r2SCAN run on trigonal Nb₅V₃C₃N₅ (space group P3m1), Hf substituting for Nb (Hf_Nb) (site 1 of 5), 5% Hf-doped finished: density of states within about 0.4 eV of the Fermi level = 0.514 states/eV per atom
r2SCAN+D3(BJ) run on triclinic Mg₂CdSn₃O₆ (space group P1) finished: lattice constant a = 5.405 Å, lattice constant b = 5.427 Å, lattice constant c = 7.652 Å
PBEsol run on monoclinic CaInO₂Cl (space group C2/m) finished: elastic Debye temperature = 281.6 K
r2SCAN run on orthorhombic Co₄Pd₃ (space group Immm), (1 0 0) slab, film thickness 6.5 Å finished: work function = 4.43 eV
PBEsol run on orthorhombic MnAlSi (space group Pnma), (0 1 0) slab, film thickness 4.5 Å (remark: doubtful) finished: surface energy = 2.59 J/m2
PBEsol run on half-Heusler MnPtSn (space group F-43m) finished: elastic constant C44 = 33.12 GPa, largest spin moment on one atom = 3.669 μB, Poisson's ratio (Hill average) = 0.390, longitudinal speed of sound in a polycrystal = 3.854 km/s, transverse speed of sound in a polycrystal = 1.639 km/s, elastic Debye temperature = 206.3 K [measured: ordered moment 3.52 μB (cubic half-Heusler, for Mn, 2 K, powder neutron diffraction)]
HSE06 run on beta-WB (remark: doubtful: it includes the strain energy of another functional's geometry) finished: formation energy = -0.37 eV/atom [measured: WB (α, tetragonal Bg α-MoB-type, I41/amd): formation enthalpy -63 kJ/mol, or -0.326 eV/atom (298 K)]
PBEsol run on cubic Hf₆In₂N (space group Fm-3m) finished: density of states within about 0.4 eV of the Fermi level = 0.797 states/eV per atom, shear modulus (Hill average) = 47.31 GPa, Young's modulus (Hill average) = 127.4 GPa, elastic constant C11 = 173.9 GPa, elastic constant C12 = 120.5 GPa, elastic constant C44 = 69.43 GPa
HSE12s run on Ba2LaZrO6 (space group C2/m) finished: density of states within about 0.4 eV of the Fermi level = 0.829 states/eV per atom
vdW-DF-cx run on TaB (space group Cmcm), Hf substituting for Ta, 1 in 14 (remark: doubtful: it includes the strain energy of another functional's geometry) finished: substitution energy = 0.02 eV
HSE06 run on triclinic BaZnP₂O₇ (space group P-1), Lu substituting for Ba (Lu_Ba), 1 out of 4 (remark: doubtful: the cell isn't fully relaxed) finished: calculated widest gap near the Fermi level = 3.623 eV, calculated gap between filled and empty levels = 1.611 eV, net spin moment of the cell = 1 μB, largest spin moment on one atom = 0.106 μB
HISS+SOC run on monoclinic InGa₄AlSb₆ (space group Cm), (0 1 0) slab, film thickness 6.5 Å finished: calculated band gap = 1.21 eV